BaLa2MnS5 (space group I4/mcm), spins ferromagnetic
functional: vdW-DF-C09
magnetic moment: 0.6 μB per atom

CuGdSTe (space group R-3m)
functional: EV93
magnetic moment: 1.7 μB per atom

CoNi9Pd2 (space group I4/mmm), I4/mmm order with 56% unlike pairs
functional: BEEF-vdW
magnetic moment: 0.7 μB per atom

CrF5Ni (space group C2/c)
functional: vdW-DF-C09
magnetic moment: 0.7 μB per atom

Sb2U (space group P4/nmm), +0.5% uniaxial strain along [110]
functional: GGA-PBEsol
magnetic moment: 0.0 μB per atom

AuCNi3 (space group Pm-3m), on the lattice of Ni3AuO
functional: SOGGA
magnetic moment: 0.1 μB per atom

FeS3U (space group Cmcm), +2.4% uniaxial strain along [001], other dimensions held
functional: OFR2
magnetic moment: 0.4 μB per atom

Al8V (space group I4/mmm)
functional: TASK
magnetic moment: 0.3 μB per atom

1T-CrTe2, on the lattice of NbTe2
functional: TPSS
magnetic moment: 0.8 μB per atom
measured: unstrained CrTe2 (P-3m1): saturation moment per atom = 0.7 μB (magnetisation)

FeMgSn (space group P4/nmm), spins up-up-down-down
functional: GGA-PBEsol
magnetic moment: 0.0 μB per atom

IrMnNiTa (space group Pmmm)
functional: WC
magnetic moment: 0.4 μB per atom

LuCoGaO4 (space group Cm), at 12 GPa
functional: optPBE-vdW
magnetic moment: 0.0 μB per atom

MnMoP2 (space group P63/mmc)
functional: PBEsol+SOC
magnetic moment: 0.4 μB per atom

CoGdSn2 (space group Cmmm), on the lattice of GdCoGa2
functional: optPBE-vdW
magnetic moment: 1.8 μB per atom

L10 FePt
functional: DFT-LDA
magnetic moment: 1.5 μB per atom
measured: net moment = 1.7 μB/atom

F6PbRe (space group R-3m)
functional: PBEsol+SOC
magnetic moment: 0.4 μB per atom